Calculated properties

B2 CoFe (Pm-3m); WC; magnetization M 2.23 μ_B/atom; vs experiment: saturation moment per atom = 2.42 μB (magnetization)
C10H6N2O4 (P-1), at 1.5 GPa; HSE06+D3(BJ); theoretical direct gap Eg,dir 2.943 eV
Pt2SnGeSe2 (No. 4), under biaxial strain of -3% in the (001) plane; MACE-MPA-0 (machine-learned potential); cell volume per atom 19.4 Å³ per atom
Y2TiAg6 (P6/mmm); MACE-MPA-0 (machine-learned potential); cell volume per atom 21.0 Å³ per atom
Ca3MgZn2N2Bi2 (No. 6); r2SCAN; cell volume per atom 21.5 Å³ per atom
InGa4AsPSb3 (No. 1); MS2 (remark: doubtful: it includes the strain energy of another functional's geometry); ΔEf -0.16 eV atom⁻¹
C14H10N4O4 (No. 2), -2.4% strain along [100], no Poisson relaxation; r2SCAN0; theoretical direct gap Eg,dir 5.174 eV
MoCu3Al6 (P3m1); WC; theoretical bandgap energy 0.00 eV
C3H12InN (No. 160), under an applied pressure of 3 GPa; evGW@r2SCAN; theoretical direct gap Eg,dir 8.548 eV
MgZrIrCo (No. 216); TASK; theoretical bandgap energy 0.00 eV
MoPt2Se5Te (No. 8); HSE06; theoretical direct gap Eg,dir 0.493 eV
HgCdSeTe (No. 160); PET-OMat-S (machine-learned potential) (remark: without LO-TO splitting); highest Γ-point phonon frequency 162 1/cm